At the r2SCAN level, monoclinic Au₃F₄IrO (space group P2₁, No. 4) shows a maximum on-site magnetic moment of 0.43 μ_B, a magnetisation μ0M of 0.00 T, an unsigned degree of spin polarisation at EF of 0.00 % and a min(E_non-FM) − EFM of -44.6 meV per magnetic atom.
At the r2SCAN level, rhombohedral Fe₃LiNi₃O₈ (space group R3̄m, No. 166) shows a maximum on-site magnetic moment of 3.78 μ_B, a magnetisation μ0M of 0.25 T and a min(E_non-FM) − EFM of -218.5 meV per magnetic atom.
At the r2SCAN level, MnFeGe2 (space group Amm2) (remark: the magnetic order is undecided) shows a maximum on-site magnetic moment of 3.48 μ_B, a magnetisation μ0M of 0.98 T, an unsigned degree of spin polarisation at EF of 17 % and a min(E_non-FM) − EFM of 0.0 meV per magnetic atom.
According to r2SCAN, TiMnFeAl (space group F-43m) has a maximum on-site magnetic moment of 2.31 μ_B and a magnetisation μ0M of 0.46 T.
According to r²SCAN+rVV10, orthorhombic Bi₃V (space group Cmce, No. 64) has a maximum on-site magnetic moment of 2.40 μ_B, a magnetisation μ0M of 0.00 T, an unsigned degree of spin polarisation at EF of 0.00 % and a min(E_non-FM) − EFM of -162 meV per magnetic atom.
At the r2SCAN level, triclinic O₄Sc₃ (space group P1̄, No. 2) (remark: the magnetic order is undecided) shows a maximum on-site magnetic moment of 0.07 μ_B and a magnetisation μ0M of 0.00 T.
At the r2SCAN level, tetragonal Cu₃O₅Zn₂ (space group P4̄m2, No. 115) shows a maximum on-site magnetic moment of 0.60 μ_B, a magnetisation μ0M of 0.00 T and a min(E_non-FM) − EFM of -41 meV per magnetic atom.
At the r2SCAN level, La2HfO4 (space group P63/mmc) (remark: the magnetic order is undecided) shows a maximum on-site magnetic moment of 0.05 μ_B, a magnetisation μ0M of 0.04 T and an unsigned degree of spin polarisation at EF of 6 %.
According to r²SCAN+U, monoclinic HfO₅Ti₂ (space group C2/m, No. 12) has a maximum on-site magnetic moment of 0.65 μ_B and a magnetisation μ0M of 0.00 T.
According to r2SCAN, La3Th4Ga3 (space group P4bm) (remark: the magnetic order is undecided) has a maximum on-site magnetic moment of 0.29 μ_B, a magnetisation μ0M of 0.01 T, an unsigned degree of spin polarisation at EF of 1 % and a min(E_non-FM) − EFM of 0.0 meV per magnetic atom.
According to r²SCAN+U, monoclinic Mo₂O₅ (space group C2/c, No. 15) has a maximum on-site magnetic moment of 1.51 μ_B.
At the r2SCAN level, triclinic Ba₃NbO₆ (space group P1, No. 1) (remark: the magnetic order is undecided) shows a maximum on-site magnetic moment of 0.53 μ_B, a magnetisation μ0M of 0.07 T and a min(E_non-FM) − EFM of 0.0 meV per magnetic atom.
According to r²SCAN+rVV10, rhombohedral InNbRuS₅ (space group R3m, No. 160) (remark: the magnetic order is undecided) has a maximum on-site magnetic moment of 0.39 μ_B, a magnetisation μ0M of 0.00 T, an unsigned degree of spin polarisation at EF of 0.00 % and a min(E_non-FM) − EFM of 0.0 meV per magnetic atom.
According to HSE06, tetragonal NpO₄Zr (space group I4₁/amd, No. 141) has a maximum on-site magnetic moment of 2.66 μ_B, a magnetisation μ0M of 0.00 T and a min(E_non-FM) − EFM of -9 meV per magnetic atom.
According to r²SCAN+U, monoclinic FeMnO₃ (space group C2/c, No. 15) has a maximum on-site magnetic moment of 3.87 μ_B, a magnetisation μ0M of 0.00 T and a min(E_non-FM) − EFM of -150.7 meV per magnetic atom.
At the r²SCAN+rVV10 level, rhombohedral AlCrGeSe₅ (space group R3m, No. 160) (remark: the magnetic order is undecided) shows a maximum on-site magnetic moment of 2.91 μ_B, a magnetisation μ0M of 0.19 T, an unsigned degree of spin polarisation at EF of 58 % and a min(E_non-FM) − EFM of 0.0 meV per magnetic atom.
According to r2SCAN, tetragonal AsCoNdO (space group P4/nmm, No. 129) (remark: 4f moments left out; the magnetic order is undecided) has a maximum on-site magnetic moment of 0.64 μ_B, a magnetisation μ0M of 0.10 T, an unsigned degree of spin polarisation at EF of 35 % and a min(E_non-FM) − EFM of 0.0 meV per magnetic atom. Measurements on it find an ordered moment of 1.39 μB (tetragonal ZrCuSiAs type, for Nd, 0.3 K, powder neutron diffraction).
According to r2SCAN, Co2Pd6B (space group P-3m1) (remark: the magnetic order is undecided) has a maximum on-site magnetic moment of 2.20 μ_B, a magnetisation μ0M of 0.00 T, an unsigned degree of spin polarisation at EF of 0.00 % and a min(E_non-FM) − EFM of -3 meV per magnetic atom.
According to r²SCAN+rVV10, monoclinic Mn₂Te₅V (space group C2/m, No. 12) has a maximum on-site magnetic moment of 3.95 μ_B, a magnetisation μ0M of 0.51 T, an unsigned degree of spin polarisation at EF of 85 % and a min(E_non-FM) − EFM of 25 meV per magnetic atom.
According to r2SCAN, monoclinic O₉Ru₄ (space group C2/c, No. 15) has a maximum on-site magnetic moment of 0.88 μ_B, a magnetisation μ0M of 0.00 T, an unsigned degree of spin polarisation at EF of 0.00 % and a min(E_non-FM) − EFM of -54 meV per magnetic atom.
According to r2SCAN, triclinic CoS₅Sb₂Sr (space group P1̄, No. 2) has a maximum on-site magnetic moment of 2.28 μ_B, a magnetisation μ0M of 0.00 T and a min(E_non-FM) − EFM of -56.2 meV per magnetic atom.
At the r²SCAN+rVV10 level, monoclinic CrGa₂ScSe₆ (space group Cm, No. 8) (remark: the magnetic order is undecided) shows a maximum on-site magnetic moment of 2.93 μ_B, a magnetisation μ0M of 0.15 T and a min(E_non-FM) − EFM of 0.0 meV per magnetic atom.
At the r2SCAN level, PdGa2O3 (space group C2/m) (remark: the magnetic order is undecided) shows a maximum on-site magnetic moment of 0.50 μ_B, a magnetisation μ0M of 0.07 T, an unsigned degree of spin polarisation at EF of 68 % and a min(E_non-FM) − EFM of 0.0 meV per magnetic atom.
According to r2SCAN, triclinic MoO₂Sc (space group P1̄, No. 2) has a maximum on-site magnetic moment of 1.28 μ_B, a magnetisation μ0M of 0.00 T and an unsigned degree of spin polarisation at EF of 0.00 %.